Computed values

Crystal	Space group	Case	Functional	Remark	Volume [Å³ per atom]	lab value
RuRh	P2/m	-	DFT-PBE	-	13.9	-
carborundum	P-6m2	-	DFT-PBEsol	-	8.9	SiC (R3m): volume = 10.35 Å³/atom (diffraction)
Na4Rh2HgSi	R3m	-	PET-OMAD-S (machine-learned potential)	-	17.8	-
SnGe2Si3N8	Pm	uniaxial [001] strain of -1%	DFT-PBE	-	12.2	-
FePtB2	Amm2	-	DFT-PBE	-	9.5	-
ilmenite silver metaantimonate	R-3	-	DFT (LDA)	-	13.4	AgSbO3 (Fd-3m): volume = 13.44 Å³/atom (298 K, diffraction)
SiS2-type beryllium dichloride	-	-	PBE+D3(BJ)	doubtful	22.1	volume = 22.58 Å³/atom (diffraction)
rock-salt TiN	Fm-3m	-1% biaxial strain in the (001) plane	PET-OMAD-S (machine-learned potential)	-	9.1	unstrained TiN (Fm-3m): volume = 9.51 Å³/atom (diffraction)
CdSnO2	P4/nmm	-	MACE-MPA-0+D3(BJ) (machine-learned potential)	-	16.0	-
WSO6	P4/mmm	-	PET-OMat-S (machine-learned potential)	-	12.6	-
SrCaTi2O6	I4mm	-	DFT-PBEsol	-	11.8	-
KMgP	P4/nmm	-	PET-OMat-S (machine-learned potential)	-	25.4	-
AgCu2Al3	Fmm2	-	vdW-DF-C09	-	14.8	-
Mo6SbS8	R-3	+1.5% equibiaxial strain in (0001)	DFT-PBEsol	-	18.1	-
ordered Ta0.5Nb0.5N	P-3m1	-1.2% equibiaxial strain in (0001)	PET-OMAD-S (machine-learned potential)	-	10.3	-
MnFe5	P2/m	-0.5% equibiaxial strain in (010)	PET-OMat-S (machine-learned potential)	-	11.2	-